{"formula": "hexagonal Sr3MnN3", "sg": "P6_3/m", "case": "ferromagnetic (0001) sheets with alternating magnetization", "xc": "mBEEF", "density of states N(E) averaged over approximately EF ± 0.4 eV [states/eV per atom]": 0.416, "maximum spin magnetic moment on a single atom [μB]": 1.466}
{"formula": "Cs2SiF6", "sg": "Fm-3m", "case": "+2% biaxial strain in the (111) plane, other dimensions held", "xc": "DFT-HSE06", "⟨dNN⟩ [Å]": 2.043, "shortest bond length from Si to its first coordination sphere [Å]": 1.699, "maximum first-shell bond length around silicon [Å]": 1.699}
{"formula": "CdSnP2 chalcopyrite", "case": "+2% biaxial strain parallel to (100), zero out-of-plane strain", "xc": "B3PW91", "theoretical VBM–CBM gap [eV]": 1.28, "measured": "unstrained CdSnP2 (chalcopyrite, I-42d): band gap 1.17 eV (direct, lowest interband transition A)"}
{"formula": "orthorhombic TaCoGa2", "sg": "Cmcm", "xc": "DFT-HSE06", "theoretical VBM–CBM gap [eV]": 0.00}
{"formula": "Ca2In", "sg": "Pnma", "case": "+1% biaxial strain in the (001) plane", "xc": "DFT-r2SCAN", "a-axis length [Å]": 7.324, "unit cell dimension b [Å]": 5.423, "c [Å]": 9.882, "crystallographic density Dx [g/cc]": 3.299, "⟨dNN⟩ [Å]": 3.272, "shortest bond length from Ca to its first coordination sphere [Å]": 3.215, "measured": "Ca2In (Pnma): a = 7.275, b = 5.371, c = 9.99 Å (diffraction, on the paper's own axes)"}
{"formula": "CoPtSe4", "sg": "P1", "xc": "rVV10", "heat of formation [eV/atom]": -0.31}
{"formula": "rhombohedral perovskite KNbO3", "case": "+1.5% shear, axes [11-20] and [1-100]", "xc": "optPBE-vdW", "average electron effective mass [m_0]": 0.76}
{"formula": "monoclinic Co4Pt3Mn2", "sg": "C2/m", "case": "-3.6% biaxial strain parallel to (001)", "xc": "optPBE-vdW", "magnetic moment [μ_B/atom]": 1.19}
{"formula": "tetragonal TiW2Re4", "sg": "I4mm", "xc": "DFT (LDA)", "remark": "doubtful: it includes the strain energy of another functional's geometry", "heat of formation [eV/atom]": 0.00}
{"formula": "tetragonal SrEu9Si6", "sg": "I4/m", "xc": "PBE+U", "magnetic moment [μ_B/atom]": 3.99}
{"formula": "orthorhombic TaIr", "sg": "Pnma", "xc": "DFT-r2SCAN", "heat of formation [eV/atom]": -0.63}
{"formula": "monoclinic Cu2HgSnSeS2Te", "sg": "Cm", "xc": "BEEF-vdW", "mean atomic volume [Å3/atom]": 25.8}
{"formula": "trigonal AgAuNiSb", "sg": "P3m1", "xc": "DFT-PBEsol", "remark": "without LO-TO splitting", "top zone-centre optical mode [cm-1]": 232}
{"formula": "cubic Xe", "sg": "Fm-3m", "case": "pressure: 4 GPa", "xc": "mTASK", "theoretical VBM–CBM gap [eV]": 9.69, "measured": "Xe (solid, Fm-3m) at ambient pressure: band gap 9.3 eV (55 K)"}
{"formula": "trigonal VPtSe2Te2", "sg": "P-3m1", "xc": "r²SCAN+rVV10", "magnetic moment [μ_B/atom]": 0.22}
{"formula": "rhombohedral C4Cl3CoO4Si", "sg": "R3", "case": "pressure: 3 GPa", "xc": "DFT (LDA)", "theoretical VBM–CBM gap [eV]": 3.84}
{"formula": "rhombohedral ordered Sn0.4Si0.2Ge0.4", "sg": "R3m", "xc": "DFT-HSE06", "remark": "doubtful", "theoretical minimum vertical band gap [eV]": 0.386}
{"formula": "orthorhombic SnO2", "sg": "Pbca", "xc": "AM05", "remark": "doubtful: it includes the strain energy of another functional's geometry", "heat of formation [eV/atom]": -1.58, "measured": "SnO2 (P42/mnm): formation enthalpy -577.6 kJ/mol (298 K)"}
{"formula": "tetragonal Hf2VRu", "sg": "P4/mmm", "xc": "WC", "remark": "not the ground state; doubtful: it includes the strain energy of another functional's geometry", "heat of formation [eV/atom]": -0.28}
{"formula": "orthorhombic Ir3PdNi4", "sg": "Pmm2", "xc": "DFT-r2SCAN", "mean atomic volume [Å3/atom]": 12.6}
{"formula": "rhombohedral Pt3Cu2", "sg": "R-3m", "xc": "DFT-HSE06", "mean atomic volume [Å3/atom]": 14.0}
{"formula": "rhombohedral NaLaHf2O6", "sg": "R3", "xc": "DFT-HSE06", "remark": "doubtful", "harmonic average of the effective mass of holes over crystal directions [m_0]": 4.264}
{"formula": "orthorhombic ZrIrSi", "sg": "Pnma", "xc": "DFT-HSE06", "heat of formation [eV/atom]": -1.30}
{"formula": "La2Ir3AlSi4", "sg": "P-4m2", "case": "at 1.5 GPa", "xc": "DFT-r2SCAN", "theoretical VBM–CBM gap [eV]": 0.00}
{"formula": "tetragonal CrPd12Zn3", "sg": "P4/mmm", "xc": "DFT-PBEsol", "theoretical VBM–CBM gap [eV]": 0.00}
{"formula": "Zr2AlO", "sg": "P63/mmc", "xc": "GAM", "mean atomic volume [Å3/atom]": 16.1}
{"formula": "rhombohedral CuInSn2O6", "sg": "R3", "case": "-4.5% [0001] uniaxial strain, lateral dimensions fixed", "xc": "DFT-r2SCAN", "density of states N(E) averaged over approximately EF ± 0.2 eV [states/eV per atom]": 0.744, "total energy per atom referenced to zero strain [meV atom⁻¹]": 13.83, "uniaxial stress (tension positive) [GPa]": -7.542}
{"formula": "tetragonal AgZn2GaTe4", "sg": "I-42m", "xc": "DFT-PBEsol", "mean atomic volume [Å3/atom]": 28.9}
{"formula": "Bi3SbS3", "sg": "P21/m", "xc": "PET-OMAD-S (machine-learned potential)", "heat of formation [eV/atom]": -0.21}
{"formula": "Cs2N2F", "sg": "C2/m", "xc": "PET-MAD-S 1.6 (machine-learned potential)", "shear modulus (VRH average) [GPa]": 7.47, "Hill-averaged Young's modulus [GPa]": 19.71, "Poisson's ratio (Hill)": 0.320, "polycrystalline P-wave velocity [km s⁻¹]": 2.636, "vt (polycrystal) [km s⁻¹]": 1.358, "Debye temperature ΘD from the average sound velocity [K]": 153.5}
{"formula": "tetragonal Co2VSi2", "sg": "I4/mmm", "case": "fixed Co2ZrSi2 cell", "xc": "MS1", "magnetic moment [μ_B/atom]": 0.48}
{"formula": "orthorhombic Fe2CoPt2Ni3", "sg": "Pmmm", "xc": "DFT-r2SCAN", "a-axis length [Å]": 3.644, "unit cell dimension b [Å]": 3.696, "c [Å]": 7.300, "crystallographic density Dx [g/cc]": 12.45, "⟨dNN⟩ [Å]": 2.575, "shortest bond length from Co to its first coordination sphere [Å]": 2.572}